First-principles data

* FeNi (space group Pm-3m), fixed FePd cell: PBE DOS near E_F (about ±0.2 eV) 1.835 states/eV per atom, Fermi velocity averaged over the Fermi surface 2.214 10⁵ m/s, spin polarisation in the vicinity of the Fermi level -81.54 %, maximum site-projected spin moment 3.064 μB; vs measured: unstrained Fe0.5Ni0.5 (alloy, Fm-3m): ordered moment = 2.54 μB (single crystal, for Fe, 300 K, disordered, neutron scattering)
* Cu2ZnSnO4 (space group P4mm), at 3 gigapascals: PBE+D3(BJ)+U DOS near E_F (about ±0.2 eV) 0.270 states/eV per atom
* Hf2ZrSe4Te2 (space group C2/m), (100) plane strained biaxially by +1.2%: PBE+D3(BJ) (remark: doubtful) DOS near E_F (about ±0.2 eV) 0.153 states/eV per atom
* Ta2MoRu3Si3 (space group Amm2): PBEsol DOS near E_F (about ±0.2 eV) 0.668 states/eV per atom
* TiVO4 (space group Imm2): PBE DOS near E_F (about ±0.2 eV) 0.465 states/eV per atom, spin polarisation in the vicinity of the Fermi level 94.67 %, maximum site-projected spin moment 0.977 μB, ΔE (vs. I-4m2 phase) -0.82 meV atom⁻¹
* Co4HfZrSi4 (space group Cmmm), +5.4% [010]/[100] shear strain: PBEsol DOS near E_F (about ±0.2 eV) 0.523 states/eV per atom, strain-induced change in total energy 14.61 meV atom⁻¹, shear stress 6.603 GPa
* FeCoNi2B4 (space group Pmm2), +3% [100]/[010] shear strain: PBE DOS near E_F (about ±0.2 eV) 0.453 states/eV per atom, spin polarisation in the vicinity of the Fermi level 2.84 %, maximum site-projected spin moment 1.222 μB, strain-induced change in total energy 3.377 meV atom⁻¹, shear stress 4.514 GPa
* shandite-type Ni3Sn2S2 (space group R-3m), at 5 GPa: rev-vdW-DF2 DOS near E_F (about ±0.2 eV) 0.518 states/eV per atom
* Ti2CSi (space group Pmmn), at 3 gigapascals: r2SCAN DOS near E_F (about ±0.2 eV) 0.346 states/eV per atom
* VSnS4 (space group P2/m), (100) plane strained biaxially by +3%: LDA DOS near E_F (about ±0.2 eV) 0.522 states/eV per atom, spin polarisation in the vicinity of the Fermi level 46.13 %, maximum site-projected spin moment 0.898 μB
* Ni4GeSi3 (space group R3), -0.5% biaxial strain in the (0001) plane: r2SCAN DOS near E_F (about ±0.2 eV) 0.313 states/eV per atom, strain-induced change in total energy 0.509 meV atom⁻¹, average in-plane stress (σ_xx + σ_yy)/2 (tensile > 0) -1.372 GPa
* hcp cobalt, at 20 gigapascals: AM05 DOS near E_F (about ±0.2 eV) 0.849 states/eV per atom, spin polarisation in the vicinity of the Fermi level -47.52 %, maximum site-projected spin moment 1.491 μB; vs measured: Co (P63/mmc) at ambient pressure: ordered moment = 1.71 μB (powder, for Co)
* La2TiCoS6 (space group Fm-3m): PBE DOS near E_F (about ±0.2 eV) 0.222 states/eV per atom, spin polarisation in the vicinity of the Fermi level 46.26 %, maximum site-projected spin moment 0.584 μB
* Rb2WTlF6 (space group Fm-3m): PBEsol DOS near E_F (about ±0.2 eV) 1.581 states/eV per atom
* CoPd (space group P-6m2), uniaxial strain ε = -0.75% along [0001]: r2SCAN DOS near E_F (about ±0.2 eV) 0.920 states/eV per atom, Fermi velocity averaged over the Fermi surface 3.681 10⁵ m/s, spin polarisation in the vicinity of the Fermi level -73.35 %, maximum site-projected spin moment 2.109 μB, strain-induced change in total energy 0.672 meV atom⁻¹, uniaxial tensile stress (negative in compression) -2.235 GPa; vs measured: unstrained Co0.5Pd0.5 (alloy, Fm-3m): ordered moment = 1.97 μB (for Co, magnetic diffuse neutron scattering)
* WVN2 (space group P-3m1): PBE DOS near E_F (about ±0.2 eV) 0.506 states/eV per atom, Fermi velocity averaged over the Fermi surface 4.833 10⁵ m/s